| Formula | Space group | Functional | Volume [Å³/atom] | measured |
|---|---|---|---|---|
| ordered BiSbS₁.₅Se₁.₅ | Cm | PBE+D3(BJ) | 25.4 | - |
| ordered Cd₀.₂Zn₀.₈S | R3m | GGA-PBEsol | 20.3 | - |
| ordered ScIn₀.₅Ga₀.₅O₃ | P3̄m1 | MACE-MPA-0 (machine-learned potential) | 12.6 | - |
| SrCaAsH | Pmmm | GGA-PBE | 24.8 | - |
| BiMoN₃ | P4mm | rev-vdW-DF2 | 14.3 | - |
| diamond-cubic Ge | Fd-3m | CHGNet 0.3.0 (machine-learned potential) | 23.9 | volume 22.63 Å³/atom (298 K, diffraction) |
| Si₂GeO₆ | C222 | r2SCAN meta-GGA | 14.5 | - |
| Cd12S9TeSe2 | P31m | GGA-PBEsol | 26.1 | - |
| fcc aluminium | - | GGA-PBEsol | 16.2 | volume 16.60 Å³/atom (diffraction) |
| In₄Al₂N₄AsP | Cm | DFT-LDA | 16.7 | - |
| Pd₂PtNi₃Ge₂Si | Pm | PET-OMat-S (machine-learned potential) | 13.7 | - |
| AuSn₂ | Fm3̄m | SevenNet-0 (machine-learned potential) | 26.5 | AuSn2 (Pbca): volume 23.88 Å³/atom (diffraction) |
| monoclinic zirconium(IV) oxide | P2₁/c | PET-OMAD-S+D3(BJ) (machine-learned potential) | 11.3 | volume 11.73 Å³/atom (298 K, diffraction) |
| CaCu5 | P6/mmm | r2SCAN meta-GGA | 14.8 | - |
| rock salt aluminium nitride | - | GGA-PBE | 8.5 | AlN (P63mc): volume 10.43 Å³/atom (diffraction) |
| ordered Hf₀.₂₅Zr₀.₅Ti₀.₂₅O₂ | I4̄2m | MACE-MPA-0 (machine-learned potential) | 11.4 | - |
| Al4PAsSb2 | Cm | MACE-MPA-0 (machine-learned potential) | 25.5 | - |
| ordered AlAs₀.₂Sb₀.₂P₀.₆ | Pm | AM05 | 22.6 | - |
| ordered BTa₀.₅Nb₀.₅O₄ | I4̄m2 | r2SCAN meta-GGA | 9.0 | - |
| enargite-type copper(I) tetrathiophosphate | - | PET-OMat-S (machine-learned potential) | 17.5 | volume 17.52 Å³/atom (diffraction) |
| Na₂BaMgPNO₈ | P3 | MACE-MPA-0+D3(BJ) (machine-learned potential) | 12.1 | - |
| ordered CuGa₀.₅Al₀.₅O₂ | C2/m | MACE-MPA-0 (machine-learned potential) | 10.9 | - |
| ordered Sn₀.₂₅Si₀.₇₅C | Cm | PET-MAD-S 1.6 (machine-learned potential) | 11.9 | - |
| ordered Sn₀.₁₂₅Si₀.₈₇₅ | Cm | GGA-PBEsol | 21.6 | - |
| V₂NbBC₂ | P3m1 | GGA-PBE | 10.1 | - |
| HfSnS₂Se₂ | P2/m | PET-OMAD-S+D3(BJ) (machine-learned potential) | 22.2 | - |
| ZrSeTe | P3m1 | PBE+D3(BJ) | 26.5 | - |
| ordered Hf₀.₅Zr₀.₅N | P4/mmm | MACE-MPA-0 (machine-learned potential) | 11.9 | - |
| ordered In₀.₈Ga₀.₂P | Cm | GFN1-xTB (tight binding) | 25.6 | - |
| vanadium(III) nitride | P6₃mc | GGA-PBEsol | 10.4 | VN (Fm-3m): volume 8.79 Å³/atom (diffraction) |
| HfWN2O2 | Pc | GGA-PBEsol | 10.7 | - |
| Tl₃Pb | P6₃/mmc | DFT-LDA | 27.5 | - |